Calculated properties

DFT (PBE) run on LaBiGa2O6 (P4/mmm, No. 123), under 10 GPa finished: lattice constant a = 3.845 angstrom, c-axis length = 7.679 angstrom, volumetric mass density = 8.534 g/cm^3, nearest-neighbor distance averaged over all atoms = 2.078 angstrom, shortest Bi–neighbor distance in the first coordination shell = 2.719 angstrom, longest Bi bond length in the first coordination shell = 2.720 angstrom
rev-vdW-DF2 run on CuSn5O6 (P4mm, No. 99), (001) biaxial strain, ε = -2.4% finished: lattice constant a = 3.749 angstrom, c-axis length = 14.24 angstrom, volumetric mass density = 6.248 g/cm^3, nearest-neighbor distance averaged over all atoms = 2.145 angstrom, shortest O–neighbor distance in the first coordination shell = 1.921 angstrom, longest O bond length in the first coordination shell = 2.236 angstrom
DFT-LDA run on Hf4Nb (P-3m1, No. 164), under 2 GPa finished: lattice constant a = 3.120 angstrom, c-axis length = 23.71 angstrom, volumetric mass density = 13.41 g/cm^3, nearest-neighbor distance averaged over all atoms = 2.937 angstrom, shortest Nb–neighbor distance in the first coordination shell = 2.672 angstrom, longest Nb bond length in the first coordination shell = 3.120 angstrom
rVV10 run on WMoTe4 (P21/m, No. 11), (001) biaxial strain, ε = -1.2% finished: lattice constant a = 6.315 angstrom, unit cell dimension b = 3.518 angstrom, c-axis length = 14.43 angstrom, volumetric mass density = 8.185 g/cm^3, nearest-neighbor distance averaged over all atoms = 2.782 angstrom, shortest Te–neighbor distance in the first coordination shell = 2.739 angstrom
DFT (PBEsol) run on ZrGe3O8 (C222, No. 21) finished: lattice constant a = 5.345 angstrom, unit cell dimension b = 9.592 angstrom, c-axis length = 5.361 angstrom, volumetric mass density = 5.281 g/cm^3, nearest-neighbor distance averaged over all atoms = 1.911 angstrom, shortest Zr–neighbor distance in the first coordination shell = 2.040 angstrom
DFT (PBEsol) run on Fe2CoPt3Ni2 (Pmmm, No. 47) finished: lattice constant a = 3.711 angstrom, unit cell dimension b = 3.774 angstrom, c-axis length = 7.182 angstrom, volumetric mass density = 14.42 g/cm^3, nearest-neighbor distance averaged over all atoms = 2.563 angstrom
PBE+D3(BJ) run on VAsO5 (vanadyl arsenate) (Pmn21, No. 31), (001) biaxial strain, ε = -2.25% finished: lattice constant a = 3.515 angstrom, unit cell dimension b = 4.568 angstrom, c-axis length = 11.18 angstrom, volumetric mass density = 3.808 g/cm^3, nearest-neighbor distance averaged over all atoms = 1.712 angstrom, shortest O–neighbor distance in the first coordination shell = 1.585 angstrom
PBE+D3(BJ) run on WMoS2Te2 (P3m1, No. 156) finished: lattice constant a = 3.313 angstrom, c-axis length = 25.83 angstrom, volumetric mass density = 8.105 g/cm^3, nearest-neighbor distance averaged over all atoms = 2.543 angstrom, shortest S–neighbor distance in the first coordination shell = 2.417 angstrom, longest S bond length in the first coordination shell = 2.443 angstrom
DFT (PBE) run on double perovskite La2CrFeO6 (R-3, No. 148) (remark: not the ground state) finished: lattice constant a = 5.609 angstrom, c-axis length = 13.40 angstrom, volumetric mass density = 6.573 g/cm^3, nearest-neighbor distance averaged over all atoms = 2.074 angstrom, shortest Fe–neighbor distance in the first coordination shell = 2.027 angstrom, longest Fe bond length in the first coordination shell = 2.027 angstrom
DFT (PBE) run on MgCo6As3P (P-6m2, No. 187) finished: lattice constant a = 6.779 angstrom, c-axis length = 3.462 angstrom
PBE+U run on Pb3Mn2O6 (R-3c, No. 167) finished: lattice constant a = 9.964 angstrom, c-axis length = 11.07 angstrom
r2SCAN meta-GGA run on TiMoSi4 (Amm2, No. 38) finished: lattice constant a = 3.545 angstrom, unit cell dimension b = 3.466 angstrom, c-axis length = 13.82 angstrom, volumetric mass density = 5.011 g/cm^3, nearest-neighbor distance averaged over all atoms = 2.484 angstrom
DFT (PBEsol) run on GaAl2As3 (P3m1, No. 156) finished: lattice constant a = 4.013 angstrom, c-axis length = 9.823 angstrom, volumetric mass density = 4.223 g/cm^3, nearest-neighbor distance averaged over all atoms = 2.456 angstrom
DFT (PBE) run on Rh2CdGe3 (Fmm2, No. 42) finished: lattice constant a = 5.599 angstrom, unit cell dimension b = 8.878 angstrom, c-axis length = 8.227 angstrom, volumetric mass density = 8.708 g/cm^3, nearest-neighbor distance averaged over all atoms = 2.645 angstrom
DFT (PBEsol) run on NaLiS2 (P63/mmc, No. 194) finished: lattice constant a = 4.133 angstrom, c-axis length = 10.32 angstrom, volumetric mass density = 2.045 g/cm^3, nearest-neighbor distance averaged over all atoms = 2.423 angstrom, shortest Li–neighbor distance in the first coordination shell = 2.612 angstrom, longest Li bond length in the first coordination shell = 2.612 angstrom
DFT (PBE) run on Ca2FeSbO6 (P21/m, No. 11), under 1.5 GPa (remark: not the ground state) finished: lattice constant a = 5.491 angstrom, unit cell dimension b = 7.733 angstrom, c-axis length = 5.643 angstrom, volumetric mass density = 4.904 g/cm^3, nearest-neighbor distance averaged over all atoms = 2.064 angstrom, shortest Fe–neighbor distance in the first coordination shell = 1.985 angstrom
r2SCAN+D3(BJ) run on Pt2S2SeTe (C2/m, No. 12), under uniaxial strain of +1% in the [010] direction finished: lattice constant a = 12.49 angstrom, unit cell dimension b = 3.732 angstrom, c-axis length = 12.73 angstrom, volumetric mass density = 8.473 g/cm^3, nearest-neighbor distance averaged over all atoms = 2.450 angstrom, shortest Te–neighbor distance in the first coordination shell = 2.626 angstrom
PBE+U run on KZnMnF6 (Imma, No. 74) finished: lattice constant a = 7.208 angstrom, unit cell dimension b = 7.786 angstrom, c-axis length = 10.23 angstrom
DFT (PBE) run on tetragonal zirconium oxysulfide, (001) biaxial strain, ε = -0.75% finished: lattice constant a = 3.585 angstrom, c-axis length = 6.429 angstrom, volumetric mass density = 5.599 g/cm^3, nearest-neighbor distance averaged over all atoms = 2.385 angstrom, shortest Zr–neighbor distance in the first coordination shell = 2.193 angstrom, longest Zr bond length in the first coordination shell = 2.193 angstrom; vs observed: unstrained ZrOS (cubic, P213): density 4.87 g/cm³
DFT (PBE) run on Lu3Sm2Fe19B6 (P6/mmm, No. 191) finished: lattice constant a = 5.042 angstrom, c-axis length = 17.09 angstrom
r2SCAN meta-GGA run on YNiC2 (Amm2), -3% biaxial strain in the (001) plane finished: lattice constant a = 3.500 angstrom, unit cell dimension b = 4.355 angstrom, c-axis length = 6.117 angstrom, volumetric mass density = 6.113 g/cm^3, nearest-neighbor distance averaged over all atoms = 1.808 angstrom, shortest Ni–neighbor distance in the first coordination shell = 1.916 angstrom; vs observed: YNiC2 (orthorhombic CeNiC2-type, Amm2): a = 3.573, b = 4.508, c = 6.035 Å (Amm2 setting, powder XRD, on the paper's own axes)
DFT (PBE) run on In4AlP5 (R3m, No. 160), (0001) biaxial strain, ε = -3% finished: lattice constant a = 4.021 angstrom, c-axis length = 51.69 angstrom, volumetric mass density = 4.413 g/cm^3, nearest-neighbor distance averaged over all atoms = 2.478 angstrom, shortest In–neighbor distance in the first coordination shell = 2.516 angstrom, longest In bond length in the first coordination shell = 2.579 angstrom
DFT (PBE) run on Cr5Te8 (P-3m1), +2% biaxial strain in the (0001) plane finished: lattice constant a = 8.050 angstrom, volumetric mass density = 6.272 g/cm^3, nearest-neighbor distance averaged over all atoms = 2.753 angstrom, shortest Cr–neighbor distance in the first coordination shell = 2.733 angstrom
DFT (PBE) run on Cd2ZnSe3 (I-4m2), -3% biaxial strain in the (001) plane finished: lattice constant a = 4.131 angstrom, c-axis length = 18.96 angstrom, volumetric mass density = 5.410 g/cm^3, nearest-neighbor distance averaged over all atoms = 2.574 angstrom, shortest Cd–neighbor distance in the first coordination shell = 2.655 angstrom, longest Cd bond length in the first coordination shell = 2.661 angstrom